Calculated properties

DFT-r2SCAN predicts that delta2-molybdenum mononitride has a mean atomic volume of 10.0 A^3/atom. In experiments on MoN (P63mc), the volume is 10.01 Å³/atom (diffraction).
DFT-HSE06 predicts that Cu2ZnBr4 (I-42m) has a mean atomic volume of 26.6 A^3/atom.
r2SCAN+U gives Li<sub>2</sub>MgCo<sub>3</sub>O<sub>8</sub> (C2/m, monoclinic) a mean atomic volume of 9.5 A^3/atom.
r2SCAN+rVV10 gives indium trihydroxide (In(OH)<sub>3</sub>) (Cm, monoclinic) a mean atomic volume of 9.7 A^3/atom.
r2SCAN+rVV10 gives NpTeSe (Immm, orthorhombic) a mean atomic volume of 28.4 A^3/atom.
DFT-PBE gives thorium monotelluride (ThTe) (Pnma, orthorhombic) a mean atomic volume of 31.4 A^3/atom. When ThTe (Pm-3m) is measured, the volume is 28.27 Å³/atom (diffraction).
DFT-PBE predicts that K<sub>2</sub>NaMoF<sub>6</sub> (Fm-3m, cubic) has a mean atomic volume of 16.2 A^3/atom. Experiment gives it a volume of 15.36 Å³/atom (diffraction).
DFT-r2SCAN predicts that ReBe<sub>2</sub> (Fd-3m, cubic) has a mean atomic volume of 9.7 A^3/atom.